Computed values

cubic AlCu (Pm-3m, no. 221) by DFT (PBE) => V/N 13.4 Å³/atom [expt.: AlCu (C2/m): volume 14.03 Å³/atom (diffraction)]
monoclinic HfZrO4 (Pc, no. 7), at 12 GPa by DFT (PBEsol) => V/N 10.7 Å³/atom
monoclinic InGaO3 (C2/m), +1.6% biaxial strain in the (001) plane by PET-OMat-S (machine-learned potential) => V/N 13.1 Å³/atom [expt.: unstrained InGaO3 (P63/mmc): volume 11.42 Å³/atom (diffraction)]
zinc-blende ScN by DFT (PBEsol) => V/N 14.2 Å³/atom [expt.: ScN (Fm-3m): volume 10.94 Å³/atom (diffraction)]
cubic Li3OCl (Pm-3m, no. 221), +1.5% biaxial strain in the (111) plane by r2SCAN meta-GGA => V/N 11.9 Å³/atom
tetragonal Hf3GeO8 (P-4m2, no. 115) by PET-OMat-S (machine-learned potential) => V/N 11.1 Å³/atom
orthorhombic Ga3AlAs4 (Pmm2, no. 25), +3% uniaxial strain along [100] by DFT (PBE) => V/N 24.3 Å³/atom
monoclinic Co2Ag2In3Al3 (Pm, no. 6) by PET-OMat-S (machine-learned potential) => V/N 18.2 Å³/atom